crystal & symmetry & case & functional & remark & result & expt. \\
\hline
a Ga vacancy near the interface of Al2O3 on GaN(0001) & - & 3.4 Å into the GaN from interface 1, the Ga face, (0001), of GaN against Al2O3, at a site bonded to 4 N & HSE06 & one site in one model; the defect moves or rebonds away from this site; includes a wider rearrangement of the stack; not converged with the cell's size; this method missed its lab check & ε(+4/+3) − E$_{VBM}$, GaN 0.38 eV; E$_{CBM}$(GaN) − ε(+4/+3) 2.83 eV; (+4/+3) charge transition level above the VBM of amorphous Al$_2$O$_3$ 0.77 eV; trap depth below the conduction band of amorphous Al$_2$O$_3$, +4/+3 transition 4.66 eV; ε(+3/+2) − E$_{VBM}$, GaN 1.36 eV; E$_{CBM}$(GaN) − ε(+3/+2) 1.85 eV & - \\
interstitial fluorine in amorphous indium gallium zinc oxide (In:Ga:Zn = 1:3:6) & - & at a site where it rests at charge -1 as a fluoride ion, with F bonded to In at 2.13 Å, In at 2.21 Å, Fermi level at the conduction band minimum, against ½F2 & HISS & a learned potential made the glass; not checked against measurements; one site in one model & E$_f$ (q = -1) -4.91 eV & - \\
bare β-Si3N4(0001) & - & etch step CH3Cl(g) → CH3 (on 1 N) + Cl (on 1 Si) (CH3Cl breaking its C-Cl bond), 1.50 nm² cell & ωB97M-V//r2SCAN+rVV10 & not checked against measurements; the surface is metastable, as it has a lower form & activation barrier relative to the adsorbed state 1.11 eV; saddle-point energy relative to the separated reactants -0.05 eV; reverse activation energy 2.66 eV & - \\
clean monoclinic ZrO$_2$(-111) surface & - & C atom (bonded to 2 C and N) of intact adsorbed aniline, coverage 0.75 per nm² & PBEsol ΔSCF on r2SCAN+rVV10 geometries & not checked against measurements & shift in carbon 1s binding energy from that of carbon bonded to nitrogen and 2 carbon atoms in aniline vapour -0.15 eV & - \\
LiIr3 & Imm2 & axes a < c < b & r²SCAN & - & length of lattice vector a 2.676 Å; lattice constant b 8.704 Å; c-axis lattice parameter 4.671 Å & a = 2.673, b = 8.695, c = 4.67 Å (diffraction, on the paper's own axes) \\
isolated Mg⁰–Te⁰ atom pair & - & lowest electronic state found, spin-unrestricted & scalar-relativistic r2SCAN & the basis may hold a barely bound electron too tightly & ⟨S²⟩ value at R = 0.4 Å 2.01 & - \\
isolated As⁰–Rh⁰ atom pair & - & lowest electronic state found, relative to the separate atoms & scalar-relativistic ωB97M-V & not checked against measurements & energy relative to the separated atoms at R = 0.3 Å 9236.3 eV; energy relative to the separated atoms at R = 0.35 Å 6159.9 eV; energy relative to the separated atoms at R = 0.4 Å 4302.8 eV; energy relative to the separated atoms at R = 0.45 Å 3113.3 eV; energy relative to the separated atoms at R = 0.5 Å 2220.7 eV; energy relative to the separated atoms at R = 0.6 Å 1181.0 eV & - \\
an isolated pair of neutral Ca and Tc atoms & - & lowest electronic state found & scalar-relativistic r2SCAN & - & HOMO eigenvalue at an interatomic distance of 1.2 Å -4.79 eV; HOMO eigenvalue at an interatomic distance of 1.3 Å -4.38 eV; HOMO eigenvalue at an interatomic distance of 1.4 Å -3.63 eV; HOMO eigenvalue at an interatomic distance of 1.5 Å -3.11 eV; HOMO eigenvalue at an interatomic distance of 1.6 Å -2.76 eV; HOMO eigenvalue at an interatomic distance of 1.8 Å -3.31 eV & - \\
TiN(001)/a-HfO$_2$/TiN(001) MIM structure & - & O atom (bonded to 2 Hf at 1.99 to 2.11 Å and 1 Ti at 2.11 Å; 2.1 Å into the amorphous HfO2 from the electrode's outer plane) in a stack & PBEsol ΔSCF on r2SCAN geometries & atoms' shifts narrowly missed their lab check; one small model of the interface; the stack has a lower, rebuilt form; the shift's zero is unsure by a few tenths of an eV & O 1s XPS chemical shift referenced to the average binding energy of amorphous HfO$_2$ sites 3 to 5.5 Å from the metal -0.64 eV; initial-state shift of the oxygen 1s binding energy from its average in the amorphous HfO$_2$ at distances of 3 to 5.5 Å from the metal -0.48 eV; final-state contribution to the O 1s core-level shift relative to the mean line in amorphous HfO$_2$ 3 to 5.5 Å from the metal -0.16 eV & - \\
am-Al$_2$O$_3$ with a surface OH concentration of 7.2 per nm² & - & surface O atom (bonded to H and Al, and to Si of the adsorbate; 0.1 Å below the adsorbate-free surface's top heavy atom) beside intact adsorbed SiHCl3, coverage 0.90 per nm² & r2SCAN on r2SCAN+rVV10 geometries & one small patch, and a learned potential made the glass; the surface is metastable, as it has a lower form; at best metastable, as a reacted form is lower; a bond of the surface opens & Bader charge on O in the ground state -1.50 e; Bader atomic charge q(O) in the core-hole final state, hole charge counted -0.91 e & - \\
substitutional nitrogen impurity (N_O) in amorphous InGaZnO$_4$ & - & at an O site originally bonded to Ga at 1.93 Å, Zn at 1.95 Å, Ga at 1.97 Å & HISS & a learned potential made the glass; not checked against measurements, and a related check on crystals missed; one site in one model & O vacancy filling energy relative to ½N$_2$ (q = 0 empty, q = -1 filled, E$_F$ at the CBM, negative if exothermic) 0.17 eV; O vacancy filling energy relative to ½N$_2$ (q = +2 empty, q = -1 filled, E$_F$ at the CBM, negative if exothermic) 0.80 eV & - \\
CH$_2$C* on Pt(111) & - & - & rev-vdW-DF2 & - & q$_{ads}$ (Bader) -0.12 e; adsorption-induced work function change at a coverage of one adsorbate per 1.29 nm² -0.38 eV; top harmonic vibrational frequency of the adsorbed species 3097 cm⁻¹ & - \\
clean (0001) facet of Ru & - & reaction Hf(NEtMe)4 → Hf(NEtMe)3* + NEtMe* (Hf(NEtMe)4 = tetrakis(ethylmethylamido)hafnium) at a full inhibitor layer of butanethiol (bound by BuSH → C4H9S* + ½ H2; 5.7 per nm²), less one molecule per cell,, 1.57 nm² cell, gas at 10 Pa & transition-state theory on optB88-vdW//r2SCAN+rVV10 & not checked against measurements; from a constrained structure, not a true saddle; with estimated vibrations & common logarithm of the forward reaction rate coefficient (per second, from the adsorbed state) at 250 °C -38.9 & - \\
gas-phase dissociative electron attachment e⁻ + Ti(iPr)(OMe)3 → Ti(OMe)3 + iPr⁻ & - & - & r2SCAN-D4//ωB97X-D3(BJ) & not checked against measurements & thermochemical onset at 0 K 2.52 eV & - \\
(100) germanium with a 2×1 dimer reconstruction and every dimer atom singly H-terminated & - & etch step (*Ge)2(*GeH)GeF + H2O(g) → (*Ge)(*GeH)GeF(OH) + *GeH (H2O breaking the Ge-Ge back bond), 1.28 nm² cell & transition-state theory on rev-vdW-DF2//r2SCAN+rVV10 & r2SCAN+rVV10 missed its lab check on barriers & log₁₀[r(1 Torr, 25 °C)/s⁻¹] for reaction from the gas phase (r per free site) -16.1; log₁₀[r(1 Torr, 250 °C)/s⁻¹] for reaction from the gas phase (r per free site) -8.3; log₁₀[r(1 Torr, 600 °C)/s⁻¹] for reaction from the gas phase (r per free site) -3.9; base-10 logarithm of the first-order rate constant in s⁻¹ for reaction of the adsorbed reactant at 25 °C -13.3; base-10 logarithm of the first-order rate constant in s⁻¹ for reaction of the adsorbed reactant at 250 °C -2.9; base-10 logarithm of the first-order rate constant in s⁻¹ for reaction of the adsorbed reactant at 600 °C 2.6 & - \\
amorphous SiO$_2$ with a methylated surface, used as a model of SiOCH, having 2.8 Si-CH$_3$ and 1.4 OH per square nanometer & - & tris(acetylacetonato)ruthenium adsorbed on a full inhibitor layer of bis(dimethylamino)dimethylsilane (bound by SiMe2(NMe2)2 + H* → SiC4H12N* + C2H7N; 0.7 per nm²), 1.45 nm² cell, gas at 10 Pa & transition-state theory on HSE06-D3(BJ)//r2SCAN+rVV10 & not checked against measurements; crowded by its periodic images; one patch of a glass that a learned potential made; the slab may have a lower form; with estimated vibrations & log10(θ) at adsorption-desorption equilibrium for the intact molecule, 250 °C, reactions ignored -5.1 & - \\
Si-terminated bare CoSi$_2$(111) surface (outermost trilayer Si-Co-Si) & - & C atom (bonded to O and 2 C) of intact adsorbed acetylacetone (enol), coverage 0.91 per nm² & r2SCAN+rVV10 & - & bonded C–O distance 1.30 Å; d$_{min}$(C–C) 1.41 Å; C-C bond length (max) 1.48 Å; z − z(top heavy atom of the adsorbate-free surface) 2.6 Å & - \\
NbOI2-type monolayer of NbOBr2 in its polar form & - & doped by two symmetric gates, carriers at 300 K, atoms held fixed & r2SCAN+rVV10 & not checked against measurements; rough if the carriers fill a light pocket & Fermi energy minus valence-band-edge energy at a sheet hole density of 10×10¹³ cm⁻² -16 meV; Fermi energy minus valence-band-edge energy at a sheet hole density of 3×10¹³ cm⁻² 25 meV; Fermi energy minus valence-band-edge energy at a sheet hole density of 1×10¹³ cm⁻² 56 meV; Fermi energy measured from the conduction band edge at a sheet electron density of 1×10¹³ cm⁻² 22 meV; Fermi energy measured from the conduction band edge at a sheet electron density of 3×10¹³ cm⁻² 89 meV & - \\
reaction Ru(acac)2(CO)2* + H* → Ru(acac)(CO)2* + Hacac* on Al-terminated RuAl(100) & - & Hacac: acetylacetone (enol), acac: acetylacetonate & harmonic transition-state theory on rev-vdW-DF2 & this method missed its lab check on barriers; the barrier may be too low, as DFT didn't follow the whole path; the barrier may be far too high, as the path may not begin at the reactant's lowest pose; only an estimate, as no saddle converged & 200 °C forward rate constant per site at unit coverages, log10(k/s⁻¹) 3.0; 300 °C forward rate constant per site at unit coverages, log10(k/s⁻¹) 5.3; 400 °C forward rate constant per site at unit coverages, log10(k/s⁻¹) 6.9; log10 of the reverse reaction rate per site in s⁻¹ at unit coverages and 300 °C -12.1 & - \\
monoclinic HfO$_2$ & No. 14 & Lu$_{\mathrm{Hf}}$, net spin 2 μB at charge +1 and 1 μB at charge 0 & HSE06 & the same atoms are lower as another defect; the host also self-traps holes; such energies were too low in their lab check & vertical valence-band-to-defect transition energy, initial charge +1 1.30 eV & - \\
zinc-blende SiGe & No. 216 & V$_{\mathrm{Ge}}$, an ordered alloy, charge -2, spin 1, about D2d symmetry, nucleus: Ge with 4 Si at 2.40 to 2.42 Å, 6.37 Å from the atom with the most spin, mean of 4 alike & HSE06 & a lower, rearranged state exists; the state is in doubt; the isotropic part lacks core polarization & ⁷³Ge Fermi contact hyperfine interaction -2.06 MHz; ⁷³Ge axial hyperfine parameter b (defined by A∥ = a + 2b) -0.45 MHz & - \\
the gas-phase reaction Ir(dmamp)3 → Ir(dmamp)2 + dmamp & - & dmamp: 1-dimethylamino-2-methyl-2-propoxo & a collision-limit estimate on PBE0-D3(BJ) & not checked against measurements; the functionals disagree widely & log10 of an upper bound on the high-pressure rate constant in s⁻¹ at 200 °C 3.1; log10 of an upper bound on the high-pressure rate constant in s⁻¹ at 300 °C 6.6; log10 of an upper bound on the high-pressure rate constant in s⁻¹ at 400 °C 8.9 & - \\
orthorhombic InRhLu & No. 62 & r2SCAN structure, axes b < a < c & HSE06 & - & specific Sharvin conductance, (111) plane 0.504 ×10¹⁵ S/m² & - \\
Co native oxide surface model: wurtzite CoO(0001), 5.7 OH/nm², all bridging & - & reaction Hf(OiPr)4 → Hf(OiPr)3* + OiPr* (Hf(OiPr)4 = tetraisopropoxohafnium), 1.40 nm² cell & r2SCAN+rVV10 & the saddle may be that of another motion & Hf–O separation at the saddle point for the bond that forms 2.23 Å; O–Co separation at the saddle point for the bond that forms 1.86 Å; d$_{TS}$(Hf–O) of the bond cleaved in the reaction 4.33 Å; TS imaginary frequency (lower bound) 79 cm⁻¹ & - \\
gaseous HfF4(thf) & - & name: tetrafluoro(tetrahydrofuran)hafnium & PBE0-D3(BJ)//ωB97X-D3(BJ) & not checked against measurements; the ion is at best metastable; a dipole-bound anion wouldn't show in this basis & EA (adiabatic) -0.40 eV & - \\
the gas-phase dissociative electron attachment e⁻ + disilazane → NSi2H6 + H⁻ & - & - & ωB97M-V//ωB97X-D3(BJ) & not checked against measurements & thermochemical onset at 0 K 3.90 eV & - \\
Al(Me-amd)Cl$_2$* → Al(Me-amd)Cl* + Cl* on the Al/Rh-terminated RhAl(110) surface & - & Me-amd: N,N'-dimethylacetamidinate & r2SCAN+rVV10//rev-vdW-DF2 & the same calculation in rev-vdW-DF2 missed its lab check & activation barrier relative to the adsorbed reactant 0.04 eV; E$_{TS}$ − E(gas-phase reactant) -2.02 eV & - \\
a-In-Zn-O (cation ratio In:Zn = 1:3) & - & O atom (bonded to 1 In and 3 Zn; 3.83 Å from the defect) at interstitial H (charge +1; as a hydroxyl; nearest metals Zn at 2.2 Å, Zn at 2.3 Å, In at 2.7 Å, In at 2.8 Å and Zn at 2.9 Å) & HSE06 on r2SCAN geometries & such values missed their lab check; a learned potential made the glass & C_Q(¹⁷O) 2.69 MHz & - \\
HNMe2 adsorbed on GaN(0001), with NH2 on three in four of the top Ga atoms and NH3 on the rest & - & coverage 0.95 per nm², intact & ωB97M-V//r2SCAN+rVV10 & not checked against measurements; the slab has an unscreened polarization field & ΔE$_{ads}$ (negative means binding) -0.52 eV & - \\
vacancy-compensated Gd-doped Hf$_{0.5}$Zr$_{0.5}$O$_2$ in the antipolar Pbca structure, 6.25% Gd on cation sites, 1.56% V_O on O sites & - & clamped to the polar phase's (111) plane at +3% biaxial strain, in its own lowest orientation, one quasi-random Hf15Zr15Gd2O63 cell & HSE06 on r2SCAN+rVV10 geometries & not checked against measurements & energy above the polar Pca2_1 film -6.7 meV per formula unit & - \\
HI adsorbed on Si-terminated NbSi2(10-12) & - & - & RPBE//rev-vdW-DF2 & the same calculation in rev-vdW-DF2 missed its lab check & binding energy to the surface (negative if bound) 0.09 eV & - \\
the reactant complex of the gas-phase oxidative addition RhCl(PF3)2 + Si2H6 → Rh(SiH3)2Cl(PF3)2 & - & singlet & ωB97M-V//ωB97X-D3(BJ) & not checked against measurements & ΔH(298 K) relative to separated reactants -95.4 kJ mol⁻¹ & - \\